Task: estimate the r²SCAN+rVV10 result for VOCl (space group Pmmn) (+2.25% biaxial (001) strain at constant perpendicular cell length).
Answer: net spin moment 0.7 μ_B/atom

Q: What does r2SCAN meta-GGA give for RuTa$_2$NbO$_8$ (space group Cmmm)?
A: The calculated band-gap energy is 0.0 eV.

Q: What does GGA-PBEsol give for Ag3Zn3CdSn (space group Pmm2) (+0.8% biaxial strain in the (100) plane) (remark: doubtful)?
A: The ΔE vs. the undeformed cell is 0.629 meV per atom.

Q: What does AM05 give for LuF$_3$ (space group P$\bar{3}$m1) (under uniaxial strain of -1.2% in the [0001] direction)?
A: The calculated E$_g$ (direct) is 7.054 eV.

In experiments on La2O3 (P-3m1), the bulk modulus is 113 GPa (powder, high-pressure equation of state).
Q: What does GGA-PBEsol give for A-La$_2$O$_3$?
A: The bulk modulus B is 124 GPa.

Task: estimate the vdW-DF-cx result for B20 RuSi (under uniaxial strain of -1.5% in the [111] direction).
Answer: ΔE vs. the undeformed cell 3.265 meV per atom and σ (uniaxial, tension positive) -5.357 GPa

Task: estimate the GGA-PBEsol result for LiInO$_2$ (space group R$\bar{3}$m) (under uniaxial strain of +0.75% in the [0001] direction).
Answer: average transverse strain -0.095 %

Q: What does GGA-PBE give for InGaPSb (space group P3m1)?
A: The E$_{form}$ is -0.2 eV/atom.

Q: What does GGA-PBEsol give for Cr2AlB2 (space group Cmmm)?
A: The E$_{form}$ is -0.5 eV/atom.

Q: What does GGA-PBEsol give for Hf$_5$CuSn$_3$ (space group P6$_3$/mcm) (under uniaxial strain of +2.4% in the [0001] direction)?
A: The mean atomic volume is 20 Å3/atom.

In the lab, unstrained Sr2MgWO6 (I4/m) shows a highest zone-centre phonon of 857 cm⁻¹ (powder, Raman).
Task: estimate the GGA-PBE result for Sr$_2$MgWO$_6$ (space group I4/m) (biaxial ε$_∥$ = -1%, (001) plane) (remark: without LO-TO splitting).
Answer: maximum zone-center phonon frequency (no LO-TO splitting) 819 cm^-1

Task: estimate the GGA-PBEsol result for ordered Sc$_{0.5}$In$_{0.5}$N (space group P4/mmm) (under uniaxial strain of -0.75% in the [001] direction) (remark: without LO-TO splitting).
Answer: maximum zone-center phonon frequency (no LO-TO splitting) 521 cm^-1

Task: estimate the MACE-MPA-0 (machine-learned potential) result for LiSr$_4$Mg (space group I422).
Answer: E$_{form}$ 0.0 eV/atom

Q: What does GGA-PBEsol give for ordered InP$_{0.5}$As$_{0.5}$ (space group P3m1) (P3m1 ordered phase, 25% dissimilar pairs)?
A: The mean atomic volume is 27 Å3/atom.

Task: estimate the DFT-LDA result for AgInCl4 (space group C2/m) (-1.5% biaxial strain in the (100) plane) (remark: without LO-TO splitting).
Answer: maximum zone-center phonon frequency (no LO-TO splitting) 296 cm^-1

Q: What does GGA-PBEsol give for rhombohedral Sb (space group R$\bar{3}$m)?
A: The near-Fermi-level density of states (DOS, window half-width ≈ 0.2 eV) is 0.064 states/eV per atom.

Q: What does GGA-PBEsol give for hexagonal BaBr$_2$?
A: The calculated band-gap energy is 3.7 eV.

Task: estimate the GGA-PBEsol result for ScAlPAs (space group Pmn21) (on the lattice of InAlPAs) (remark: without LO-TO splitting).
Answer: maximum zone-center phonon frequency (no LO-TO splitting) 394 cm^-1

Task: estimate the GGA-PBEsol result for Ni$_3$AgCuIn (space group P$\bar{6}$m2) (pressure: 10 GPa).
Answer: dilatation ΔV/V -5.416 %

Task: estimate the DFT-LDA result for TaMoS2Se2 (space group P3m1).
Answer: mean atomic volume 19 Å3/atom

Task: estimate the GGA-PBE result for Fe$_5$CuSe$_6$ (space group R$\bar{3}$).
Answer: mean atomic volume 16 Å3/atom

Q: What does PET-OMat-S (machine-learned potential) give for Pt$_3$NiAl$_4$ (space group R3)?
A: The E$_{form}$ is -0.9 eV/atom.

Task: estimate the GGA-PBEsol result for Ag6InSi (space group P4/mmm) (+0.5% biaxial strain in the (001) plane).
Answer: mean atomic volume 17 Å3/atom

Task: estimate the PET-OMAD-S (machine-learned potential) result for Nb$_2$TiRe (space group P2/m) (biaxial ε$_∥$ = -1.2%, (001) plane).
Answer: lowest zone-center optical phonon frequency (negative if imaginary) 143.3 cm^-1